zircon-type HoVO4: theory against experiment

C66: experiment: 16.1 GPa; 16.07 GPa | calculated: PBE0 20.3 GPa; PBEsol 18.5 GPa; r²SCANh 19.9 GPa; r2SCAN 19.6 GPa; HSEsol 19.6 GPa; optB86b-vdW 18 GPa; rev-vdW-DF2 18.4 GPa; RPBE 20.4 GPa; PBE+U 19.8 GPa; HSE06 20.4 GPa; HSE06+D3 18.9 GPa; PBE 19.6 GPa; vdW-DF-cx 17.8 GPa; LDA 18.3 GPa
Volume: experiment: 13.30 Å³/atom (diffraction); 12.98 Å³/atom (diffraction) | calculated: rVV10 13.54 Å³/atom; RPBE 13.85 Å³/atom; B3LYP 13.41 Å³/atom; PBE 13.44 Å³/atom; HSE06 13.08 Å³/atom; revPBE+D3 13.25 Å³/atom; BEEF-vdW 13.62 Å³/atom; revTPSS 13.23 Å³/atom; r2SCAN 13.09 Å³/atom; BLYP 13.82 Å³/atom; r²SCAN0 12.88 Å³/atom; PBEsol 12.96 Å³/atom; LDA 12.57 Å³/atom; PBE0 13.07 Å³/atom
C33: experiment: 310.5 GPa | calculated: PBE 301 GPa; SCAN 329 GPa; r2SCAN 334 GPa; RPBE 278 GPa; rev-vdW-DF2 314 GPa; LDA 355 GPa; MS2 316 GPa; PBE0 336 GPa; rVV10 302 GPa; optB88-vdW 311 GPa; PBEsol 329 GPa; HSEsol 355 GPa; HSE06 334 GPa; r²SCAN+D4 338 GPa